HSE06 predicts that VNa2RbS4 [I-42m, no. 121] has a computed band gap of 2.4 eV. r2SCAN gives Al2SiO5 [Pm, no. 6] a computed band gap of 5.1 eV. In the lab, Al2SiO5 (Pnma) shows a band gap of 9.1 eV (single crystal, XPS valence edge plus core-level electron energy loss onset). HSE06 gives TlCuSeO5H [P2_1/m, no. 11] a computed band gap of 3.8 eV. r2SCAN gives Rh2CaB2N [I4/mmm, no. 139] a computed band gap of 0.0 eV. HSE06 gives VCoRbSe3 [P2_1/m, no. 11] a computed band gap of 1.1 eV. r2SCAN+rVV10 gives CsBaVTe4 [P21/m] a computed band gap of 0.6 eV. HSE06 gives PdAg4Au4 [I4/mmm] a computed band gap of 0.0 eV. HSE06 gives TiCa2NaCl8 [P2/m, no. 10] a computed band gap of 2.9 eV. HSE06 gives C12H14CuN4O4 [P21] a computed band gap of 3.9 eV. HSE06 gives PuLiO2 [P2_1/c, no. 14] a computed band gap of 2.2 eV. r2SCAN predicts that Rh2CuAl3 [Cmmm] has a computed band gap of 0.0 eV. HSE06 predicts that AlCmO3 [R-3c, no. 167] has a computed band gap of 6.1 eV. HSE06 gives Al2B12H12 [Fm-3, no. 202] a computed band gap of 4.1 eV. r2SCAN gives VKO2F2 [P2_1/m, no. 11] a computed band gap of 2.4 eV. HSE06 predicts that C4H14F4N2O2V [P-1, no. 2] has a computed band gap of 4.2 eV. HSE06 predicts that Au4MgGe [C2/c, no. 15] has a computed band gap of 0.0 eV. HSE06 predicts that gadolinium dioxymonocyanamide (Gd2O2(CN2)) [P6_3/mmc, no. 194] has a computed band gap of 5.1 eV. HSE06 predicts that MoCdNa2F8 [C2/m, no. 12] has a computed band gap of 2.4 eV. r2SCAN predicts that Ra3Am2O7 [I4/mmm] has a computed band gap of 0.0 eV. r2SCAN gives ordered YAuGe0.5Si0.5 [P-6m2, no. 187] a computed band gap of 0.0 eV. HSE06 predicts that Sn2Pt3Sr [P6/mmm, no. 191] has a computed band gap of 0.0 eV. r2SCAN+rVV10 predicts that Bi4InMg5 [C2/m, no. 12] has a computed band gap of 0.0 eV. HSE06 predicts that OsGdRa2O6 [Fm-3m, no. 225] has a computed band gap of 1.9 eV. HSE06 gives FrRbAg2F5 [P4/mmm] a computed band gap of 0.0 eV.